formula, space group, case, functional, result, experimental value
InAlO₃, #155, -2.25% biaxial strain parallel to (112̄0), DFT (PBE), lattice parameter a 5.177 Å; c lattice constant 13.45 Å; theoretical density 5.937 g cm⁻³; average nearest-neighbor distance 1.960 Å; d_min(Al–first shell) 1.895 Å; maximum first-shell Al–neighbour separation r_max 1.988 Å, -
titanium arsenide (TiAs), #194, -1% strain applied along the [11̄00] axis, DFT (PBE), lattice parameter a 3.628 Å; c lattice constant 12.14 Å; theoretical density 5.856 g cm⁻³; average nearest-neighbor distance 2.562 Å; d_min(Ti–first shell) 2.535 Å; maximum first-shell Ti–neighbour separation r_max 2.650 Å, "unstrained TiAs (P63/mmc): a = 3.64, c = 12.06 Å (powder)"
LaIn2N3, P-3m1, P-3m1 order with 33% unlike pairs, DFT (PBEsol), lattice parameter a 3.478 Å; c lattice constant 8.162 Å; theoretical density 7.974 g cm⁻³; average nearest-neighbor distance 2.407 Å, -
IrCuAl₄, #123, -, DFT (PBEsol), lattice parameter a 4.295 Å; c lattice constant 5.415 Å; theoretical density 6.046 g cm⁻³; average nearest-neighbor distance 2.538 Å, -
CdMgAsCl, #160, at 1 GPa, DFT (PBEsol), lattice parameter a 4.366 Å; c lattice constant 19.55 Å; theoretical density 3.813 g cm⁻³; average nearest-neighbor distance 2.522 Å; average nearest-neighbor distance at the 3-coordinate Mg site 2.536 Å, -
CdI2-type palladium ditelluride, -, -, PBE+D3(BJ), lattice parameter a 4.045 Å; c lattice constant 5.045 Å; theoretical density 8.400 g cm⁻³; average nearest-neighbor distance 2.710 Å, "a = 4.04, c = 5.11 Å (hexagonal), density 8.33 g/cm³ (Cd(OH)2 (C6) type, single crystal, pycnometry)"
Fe₄Au₂Ge₂Si₅, #12, -, DFT (PBE), lattice parameter a 12.90 Å; lattice parameter b 3.692 Å; c lattice constant 8.172 Å; β (conventional cell) 106.6 degrees, -
ordered Sn₀.₅Si₀.₅O₂, #30, -, DFT (PBE), lattice parameter a 4.805 Å; lattice parameter b 4.562 Å; c lattice constant 5.664 Å; theoretical density 5.638 g cm⁻³; average nearest-neighbor distance 1.772 Å; d_min(Sn–first shell) 2.039 Å, -
ordered WS₁.₅Se₀.₅, #156, -, rev-vdW-DF2, lattice parameter a 3.203 Å; c lattice constant 12.59 Å; theoretical density 8.057 g cm⁻³; average nearest-neighbor distance 2.439 Å, -
Fe₂Co₃Ni₃, #115, -2% biaxial strain parallel to (001), DFT (PBE), lattice parameter a 3.488 Å; c lattice constant 7.157 Å; theoretical density 8.859 g cm⁻³; average nearest-neighbor distance 2.466 Å; d_min(Ni–first shell) 2.466 Å; maximum first-shell Ni–neighbour separation r_max 2.506 Å, -
LiAg₂, #164, -, DFT (PBE), lattice parameter a 2.921 Å; c lattice constant 6.898 Å; theoretical density 7.255 g cm⁻³; average nearest-neighbor distance 2.787 Å, -
KBiHf₂O₆, #38, -, DFT (PBEsol), lattice parameter a 8.223 Å; lattice parameter b 5.749 Å; c lattice constant 5.889 Å; theoretical density 8.363 g cm⁻³; average nearest-neighbor distance 2.128 Å, -